{"compound": "zinc-blende BP", "method": "GW (G₀W₀@LDA)", "theoretical direct band gap [eV]": 4.315, "observed": "BP (F-43m): smallest direct gap 4.25 eV (film, photo- and electroreflectance)"}
{"compound": "Na2MgHg", "space_group": "P63/mmc", "method": "RPBE", "bulk modulus K [GPa]": 16}
{"compound": "alpha-quartz SiO2", "space_group": "P3221", "system": "+2.25% uniaxial strain along [0001], other dimensions held", "method": "GGA-PBEsol", "theoretical direct band gap [eV]": 5.934, "observed": "unstrained SiO2 (P42/mnm): optical gap 8.75 eV (single crystal, 290 K, optical absorption threshold)"}
{"compound": "neighborite (NaMgF3)", "system": "+4.5% uniaxial strain along [100], other dimensions held", "method": "GGA-PBEsol", "electron effective mass [m₀]": 0.53}
{"compound": "PtPd2NiSi4", "space_group": "Pm", "method": "GGA-PBEsol", "remark": "without LO-TO splitting", "ω_max(Γ) [cm-1]": 424}
{"compound": "alpha-Ge3N4", "method": "DFT-LDA", "electron effective mass [m₀]": 0.27}
{"compound": "BN", "space_group": "Fmm2", "method": "PET-MAD-S 1.6 (machine-learned potential)", "remark": "doubtful: it includes the strain energy of another functional's geometry", "E_form [eV per atom]": -1.41, "observed": "BN (phase not stated): formation enthalpy -252 kJ/mol (298 K)"}
{"compound": "BaSrF4", "space_group": "P4/mmm", "system": "+2% biaxial strain in the (100) plane", "method": "PET-MAD-S 1.6 (machine-learned potential)", "total energy per atom referenced to zero strain [meV/atom]": 5.349, "average in-plane stress (tensile positive) [GPa]": 2.260}
{"compound": "Li2SbOF5", "space_group": "P31", "system": "+1.6% biaxial strain in the (0001) plane", "method": "PW91", "theoretical band gap [eV]": 2.43}
{"compound": "Sr4SSe3", "space_group": "R-3m", "system": "+0.5% uniaxial strain along [11-20]", "method": "PET-OMat-S (machine-learned potential)", "average volume per atom [Å³ per atom]": 30.5}
{"compound": "Mn2SeTe", "space_group": "P-6m2", "system": "-1% biaxial strain in the (11-20) plane", "method": "DFT-LDA", "remark": "doubtful", "electronic density of states near the Fermi level (within about 0.2 eV) [states/eV per atom]": 0.178}
{"compound": "fcc Ti", "method": "r2SCAN meta-GGA", "average volume per atom [Å³ per atom]": 17.4, "observed": "Ti (P63/mmc): volume 17.66 Å³/atom (diffraction)"}
{"compound": "In2PAs", "space_group": "R3m", "method": "PET-MAD-S 1.6 (machine-learned potential)", "E_form [eV per atom]": -0.37}
{"compound": "ZrSnS4", "space_group": "P2/m", "method": "DFT-LDA", "lowest zone-center optical phonon frequency (negative if imaginary) [cm-1]": 43.87}
{"compound": "GaAl2P3", "space_group": "P3m1", "system": "-1.6% biaxial strain in the (0001) plane", "method": "GFN1-xTB (tight binding)", "average volume per atom [Å³ per atom]": 21.2}
{"compound": "PtPdGeSi", "space_group": "P21/m", "method": "PET-OMat-S (machine-learned potential)", "bulk modulus K [GPa]": 139}
{"compound": "IrNi3Sn4", "space_group": "R3m", "method": "GGA-PBE", "density [g/cc]": 10.01, "average nearest-neighbor distance [Å]": 2.633, "unit cell dimension a [Å]": 8.107, "c lattice constant [Å]": 7.370, "⟨d⟩ from the Ir site to its 13 NNs [Å]": 3.084}
{"compound": "TaNb3C2N2", "space_group": "I4/mmm", "system": "-1.5% biaxial strain in the (001) plane", "method": "PET-OMat-S (machine-learned potential)", "average volume per atom [Å³ per atom]": 10.9}
{"compound": "purple plague (AuAl2)", "space_group": "Fm-3m", "system": "-0.5% uniaxial strain along [111]", "method": "LAK", "electronic density of states near the Fermi level (within about 0.2 eV) [states/eV per atom]": 0.294, "Fermi-surface average of v_F [10⁵ m/s]": 11.27, "total energy per atom referenced to zero strain [meV/atom]": 0.228, "stress along the uniaxial loading direction (positive for tension) [GPa]": -0.774}
{"compound": "CeMg", "space_group": "Pm-3m", "system": "+1.6% uniaxial strain along [001]", "method": "GGA-PBE", "remark": "doubtful", "electronic density of states near the Fermi level (within about 0.2 eV) [states/eV per atom]": 2.861}
{"compound": "Al2PAs", "space_group": "R3m", "system": "-3.6% biaxial strain in the (11-20) plane, other dimensions held", "method": "PBE+D4", "total energy per atom referenced to zero strain [meV/atom]": 36.16, "average in-plane stress (tensile positive) [GPa]": -7.998}
{"compound": "HfSiO4", "space_group": "Cmmm", "system": "at 1.5 GPa", "method": "GGA-PBEsol", "average volume per atom [Å³ per atom]": 10.0, "observed": "HfSiO4 (I41/amd) at ambient pressure: volume 10.73 Å³/atom (diffraction)"}
{"compound": "CdMgSe2", "space_group": "P3m1", "method": "GGA-PBE", "remark": "doubtful", "static k value": 9.0}
{"compound": "InAlAsSb", "space_group": "Pmm2", "method": "GGA-PBEsol", "average volume per atom [Å³ per atom]": 28.5}